Compound & Space group & Method & Shear modulus [GPa] & Young's modulus [GPa] & observed \\
\hline
O$_{16}$Sn$_{7}$Ti & Immm & r2SCAN & 100 & 259 & - \\
Ni7PtSi8 & P-1 & r2SCAN & 91 & 233 & - \\
AgCuNd & C2/m & r2SCAN & 22 & 61 & - \\
Cu$_{7}$GeZn$_{4}$ & P$\bar{1}$ & r2SCAN & 38 & 105 & - \\
CuSSm$_{2}$ & Cmcm & r2SCAN & 31 & 83 & - \\
Co$_{3}$NiSi$_{8}$ & Pm$\bar{3}$m & r2SCAN & 85 & 223 & - \\
BeAl2O4 & Pnma & r2SCAN & 163 & 398 & shear modulus = 160 GPa (single crystal, aggregate average of measured single-crystal elastic constants), Young's modulus = 470 GPa (chrysoberyl, single crystal, approximate value) \\
O$_{6}$PbRb$_{2}$Tl$_{2}$ & C2/m & r2SCAN & 27 & 72 & - \\
Al$_{2}$Fe$_{3}$Ge & P$\bar{3}$m1 & r2SCAN & 58 & 149 & - \\
ZrAs2 & Pnma & r2SCAN & 76 & 188 & - \\
HgMg$_{2}$S$_{3}$ & Fdd2 & r2SCAN & 19 & 51 & - \\
Pd5S2 & C2/c & r2SCAN & 26 & 72 & - \\